Computed values

When Ba1 Cs1 Sb1 (P6₃/mmc) is calculated with vdW-DF-C09, the elastic stiffness c33 is 46.44 GPa, the elastic stiffness c44 is 19.01 GPa, the ω_max(Γ) of the simulation cell is 104.3 cm^-1, the Poisson's ratio ν_H in the Hill approximation is 0.224, the longitudinal wave velocity of the polycrystalline aggregate is 3.034 km/s and the transverse elastic wave velocity in the polycrystal is 1.810 km/s.
We ran HSEsol on HfFeIr2Co2AlGa (P-4m2) (1 + 1 superlattice) and found that its calculated band gap E_g is 0.0 eV.
We ran PBEsol+D3 on Ag1 Au1 O2 (P2/m) ((1,1) superlattice) and found that its calculated band gap E_g is 0.0 eV.
When Co2 Ge1 La1 Si1 Zr1 (P2/m) ((1,1) superlattice) is calculated with LDA (VWN), the N(E) within ~0.4 eV of E_F is 0.702 states/eV per atom.
When Ga (Cmcm) is calculated with HSE06, the calculated band gap E_g is 0.0 eV. Experimentally, Ga (Cmce) has a band gap of 0 eV (a metal, no gap).
When Pd2B (Pnnm) is calculated with PBEsol, the atomic volume is 12 Å³/atom. Experimentally, Pd2B (Pnnm) has a volume of 12.47 Å³/atom (diffraction).
We ran r²SCAN on Al1 Ni2 Si2 (P3̄m1) and found that its N(E) within ~0.4 eV of E_F is 0.251 states/eV per atom.
We ran r²SCAN on cubic perovskite KTO and found that its conduction-band effective mass is 0.42 m0. Experimentally, it has an electron mass of 0.8 m_e (perovskite, density-of-states, Seebeck coefficient).
We ran PBEsol on Co2 Ge1 Li1 (Fm3̄m) and found that its atomic volume is 11 Å³/atom. In experiments on it, the volume is 11.41 Å³/atom (diffraction).
We ran r²SCAN on BaSrZn2Si2 (P4mm) and found that its power reflection coefficient at 589 nm is 51.18 %, its refractive index at 589 nm is 4.934, its optical extinction coefficient at a wavelength of 589 nm is 2.284, its refractive index at 193 nm is 0.843 and its optical extinction coefficient at a wavelength of 193 nm is 1.853.
We ran LDA+SOC on a freestanding sheet of At2 Sn1 (two monolayers stacked with a 180° twist, astatine above astatine) and found that its conduction band minimum below the vacuum level is 4.2 eV.
When In2 Ru4 Ta1 W1 (R3̄m) ((2,2) superlattice) is calculated with r2SCAN+rVV10, the N(E) within ~0.4 eV of E_F is 0.806 states/eV per atom.
When ordered LaAuAl₀.₅In₀.₅Ga₂ (Pmm2) ((1,1) superlattice) is calculated with HSE06, the heat of formation is -0.7 eV/atom.
We ran r²SCAN on Ag1 Cs3 Cu1 I1 (Pmma) ((2,2) superlattice) (remark: doubtful: the gap is so narrow that the bands may be inverted) and found that its hole effective mass (harmonic mean over directions) is 0.249 m0.
When LaLuO3 (P2/m) (1 + 1 superlattice) is calculated with TPSS, the conduction-band effective mass is 0.47 m0.
When B2 Mo₀.₅W₀.₅ ((1,1) superlattice) is calculated with LDA, the N(E) within ~0.4 eV of E_F is 0.545 states/eV per atom, the Hill-averaged shear modulus G_H is 146.2 GPa, the Young's modulus (Voigt–Reuss–Hill average) is 379.9 GPa, the Poisson's ratio ν_H in the Hill approximation is 0.299, the longitudinal wave velocity of the polycrystalline aggregate is 5.769 km/s and the transverse elastic wave velocity in the polycrystal is 3.089 km/s.
When Gd1 K1 Se2 (R3̄m) is calculated with TPSSh, the maximum site-projected spin moment is 6.755 μ_B.
When Co2 P2 Ti1 (P3̄m1) is calculated with SevenNet-l3i5 (machine-learned potential), the Hill-averaged shear modulus G_H is 46.72 GPa, the Young's modulus (Voigt–Reuss–Hill average) is 129.4 GPa, the elastic stiffness c11 is 266.1 GPa, the elastic stiffness c12 is 184.9 GPa, the elastic stiffness c13 is 135.6 GPa and the elastic stiffness c33 is 251.0 GPa.
When α-iron disilicide is calculated with PBEsol, the heat of formation is -0.5 eV/atom. Experimentally, it has a formation enthalpy of -77.8 kJ/mol (tetragonal).
When a freestanding sheet of boron monoselenide (bilayer, parallel stacking, Se over B) is calculated with HSE06+D3, the conduction band minimum below the vacuum level is 2.7 eV.
When RhZn2Ga (P21/m) is calculated with OFR2 (remark: doubtful: it includes the strain energy of another functional's geometry), the heat of formation is -0.3 eV/atom.
When In2Ga2AsPSb2 (P2) (1 + 1 superlattice) is calculated with SevenNet-0 (machine-learned potential), the heat of formation is -0.2 eV/atom.
When B1 Hf2 (R3̄m) is calculated with TM (remark: doubtful: it includes the strain energy of another functional's geometry), the heat of formation is -0.5 eV/atom.
We ran GLLB-SC on ordered GaSe₀.₅S₀.₅ (P6₃mc) and found that its hole effective mass (harmonic mean over directions) is 0.441 m0.
We ran r²SCAN on ordered Mg₀.₅Zn₀.₅SnSb₂ (I4̄) ((1,1) superlattice) and found that its atomic volume is 33 Å³/atom.
We ran PET-OMat-S (machine-learned potential) on Ge2 Ru3 V2 (R3m) and found that its elastic stiffness c44 is 77.93 GPa, its Poisson's ratio ν_H in the Hill approximation is 0.319, its longitudinal wave velocity of the polycrystalline aggregate is 6.032 km/s, its transverse elastic wave velocity in the polycrystal is 3.108 km/s and its Debye temperature from elastic constants is 422.6 K.
We ran LDA on Hf4 Ir3 Rh3 (Cmmm) ((1,1) superlattice) and found that its N(E) within ~0.4 eV of E_F is 0.689 states/eV per atom.
We ran r²SCAN on post-perovskite calcium iridate and found that its net spin moment is 0.2 μB/atom. Measurements on CaIrO3 (Cmcm) find a saturation moment per atom of 0.008 μB (polycrystal, 5 K, SQUID magnetometry).
We ran HSE06 on Al2 Cd1 Y3 (P4/mmm) and found that its heat of formation is -0.5 eV/atom.
We ran r²SCAN on Ir3 Ni3 Zr2 (Pmmm) and found that its heat of formation is -0.6 eV/atom.
We ran HSE06 on Cr1 Mn1 Ti1 (I4mm) and found that its calculated band gap E_g is 0.0 eV.
We ran SCAN on V4InGaC2 (P-6m2) (1 + 1 superlattice) and found that its N(E) within ~0.4 eV of E_F is 0.611 states/eV per atom.